compound, space group, case, theory, remark, result, measured
ordered Cd0.25Zn0.75Se, "P-43m, #215", -, DD-RSH-CAM with spin-orbit coupling, -, calculated VBM–CBM gap 2.6 eV, "Cd0.25Zn0.75Se (alloy, F-43m): band gap = 2.46 eV (film, 15 K, photoluminescence)"
tetraindium triselenide, "Pnnm, #58", "temperature: 300, bands: hse06, carriers: holes, doping: 19", perturbation theory (r2SCAN), -, ε∞ (AMSET input) 13.0, -
ordered ZnSn0.5Ge0.5N2, "Pc, #7", temperature: 300, HSE06, -, phonon thermal conductivity along c at 300 K from Boltzmann transport calculations with the HSE06 hybrid functional 48.20 W/mK; increase in lattice thermal conductivity on isotopic purification at 300 K (HSE06) 6.6 %, -
calcium gadolinium oxide CaGdO2, "R-3m, #166", -, r2SCAN, -, ΔHf -3.0 eV per atom, -
ZnAl2GeN4(120), "Pmn21, #31", -, r2SCAN, -, γ_surf 2.1 J m⁻², -
CuGeAsTe, "R3m, #160", -, "r2SCAN+rVV10, quasi-harmonic to first order", -, coefficient of linear thermal expansion parallel to c at 300 K from DFT with the r2SCAN functional 8.6 ppm/°C, -
spinel ZnSc2Se4, -, -, r2SCAN, -, "λ (r2SCAN, electron doping of 0.1 e/atom) 0.19; logarithmic moment ω_log of the r2SCAN Eliashberg spectral function at a doping level of 0.1 e⁻/atom 17.5 meV; r2SCAN-based critical temperature for superconductivity in anisotropic theory under n-type doping of 0.1 electrons per atom 0.0 K; r2SCAN superconducting transition temperature at a doping of 0.1 electrons per atom 0.0 K", -
LiNbO3-type zinc metastannate, "R3c, #161", -, r2SCAN, -, "highest piezoelectric coupling k² for thickness-longitudinal vibration 1.6 %; d33,max 3.2 pC/N; largest e33 over all crystal orientations 0.86 C m⁻²; maximum effective transverse piezoelectric coefficient e31,f 0.64 C m⁻²; largest g33 over all crystal orientations 22.9 mV m/N; max. harvester FoM e31,f²/ε 2.1 GPa", -
Ga5GeAs3Te(001), "P1, #1", -, r2SCAN+rVV10, -, γ_surf 0.9 J m⁻², -
CdZnSi2As4, I-4, -, r2SCAN+rVV10, -, ΔHf -0.2 eV per atom, -
Y2CF2, "P-3m1, #164", -, r2SCAN, -, bulk elastic modulus 124 GPa, -
clinopyroxene manganese metagermanate, -, -, Boltzmann equation in the hybrid HSE06, without scattering by spins, "lattice thermal conductivity anisotropy κ_max/κ_min at 300 K (HSE06) 1.99; κL along the lowest-κL direction (HSE06, 300 K) 3.22 W/mK; direction-averaged lattice thermal conductivity κ_lat at 300 K from the HSE06 phonon BTE 4.37 W/mK", -
vanadium(III) oxychloride, "Pmmn, #59", -, r2SCAN+U+rVV10, -, highest magnetic moment on any atom 1.51 μ_B; magnetization 0.00 T; ferromagnetic stabilization energy relative to the lowest competing magnetic order -13 meV per magnetic atom, "ordered moment = 1.3 μB (for V, roughly, at 2 K, by neutron diffraction, on a powder)"
CuPt-ordered Ga0.5Al0.5As, -, -, evGW0 from r2SCAN, -, lowest direct quasiparticle bandgap at the evGW₀ level 2.01 eV, -
lithium titanium chloride Li2TiCl6, "P-31m, #162", -, "r2SCAN+rVV10, averaged at 300 K", -, average hole effective mass 1.56 mₑ, -
RbSm(CO3)2(22-1), "C2/c, #15", -, r2SCAN+rVV10, -, γ_surf 0.6 J m⁻², -